PdPtAu2Cu2In2 in C222 by AM05 (remark: doubtful: it includes the strain energy of another functional's geometry) → E_f -0.2 eV/atom
CuBS2 in I-42d, [110] axis strained uniaxially by +0.5% by DFT (PBEsol) → calculated energy band gap 1.6 eV [lab value: unstrained CuBS2 (I-42d): band gap = 3.61 eV (powder, UV-Vis diffuse reflectance)]
LiInO2 in R3m by PET-OMAD-S+D3(BJ) (machine-learned potential) → lowest Γ-point phonon frequency excluding acoustic modes (imaginary reported as negative) -40.36 1/cm
HfSn2O6 in P-31m by DFT (r2SCAN) → lattice parameter a 5.255 Å, c lattice constant 4.549 Å, ρ 7.814 g/cc, mean nearest-neighbor separation 2.072 Å, minimum first-shell distance around Sn 2.067 Å, longest Sn–neighbour distance in the first coordination sphere 2.067 Å